Simulation summary

Formula & Symmetry & Theory & Volume per atom [Å^3/atom] & measured \\
\hline
Ni$_{9}$Mg$_{5}$P$_{7}$ & #174 & DFT (r2SCAN) & 12.8 & - \\
NpMgNaCl$_{6}$ & #163 & r²SCAN+U & 26.9 & - \\
NpAg$_{2}$CaS$_{4}$ & #119 & DFT (r2SCAN) & 22.0 & - \\
MnSrNa$_{2}$Br$_{8}$ & #10 & r²SCAN+U+rVV10 & 29.4 & - \\
In$_{4}$Ag$_{2}$Ba & #65 & DFT (r2SCAN) & 26.6 & - \\
Al$_{2}$ZnPtY & #107 & DFT (r2SCAN) & 18.4 & - \\
BaCu2V2O8 & P-1 & r²SCAN+U & 13.0 & BaCu2V2O8 (I-42d): volume = 12.72 Å³/atom (diffraction) \\
CoPO$_{4}$·H$_{2}$O & #15 & r²SCAN+U & 9.6 & - \\
Pt$_{4}$Ni$_{2}$Fe$_{3}$ & #12 & DFT (r2SCAN) & 13.4 & - \\
YCeBa$_{2}$O$_{6}$ & #14 & DFT (r2SCAN) & 16.8 & - \\
SrMg2Sn4 & C2/c & DFT (r2SCAN) & 27.5 & - \\
GaVNi$_{2}$ & #123 & DFT (r2SCAN) & 12.0 & GaVNi2 (Fm-3m): volume = 12.23 Å³/atom (diffraction) \\
TiIn$_{2}$RbBr$_{6}$ & #2 & r²SCAN+U+rVV10 & 34.6 & - \\
GaNb$_{2}$Zr & #63 & DFT (r2SCAN) & 18.7 & - \\
KTlBa2F8 & P2/m & DFT (r2SCAN) & 18.1 & - \\
In$_{2}$MgLa$_{2}$ & #127 & DFT (r2SCAN) & 30.9 & - \\
Bi$_{2}$PdBa & #63 & r²SCAN+rVV10 & 30.5 & - \\
Fe$_{4}$V$_{2}$GeSi & #123 & DFT (r2SCAN) & 11.5 & - \\
Co$_{2}$TlLiF$_{8}$ & #65 & r²SCAN+U & 12.4 & - \\
C$_{38}$H$_{32}$As$_{2}$ & #5 & r²SCAN+rVV10 & 10.3 & - \\
GaHgSCl & #156 & r²SCAN+rVV10 & 25.5 & - \\
Au$_{5}$Hf & #65 & DFT (r2SCAN) & 18.0 & - \\
NiRh2Zn & Cm & DFT (r2SCAN) & 12.8 & - \\
ZnBa$_{2}$As$_{2}$ & #14 & r²SCAN+rVV10 & 31.9 & ZnBa2As2 (Ibam): volume = 30.14 Å³/atom (200 K, diffraction) \\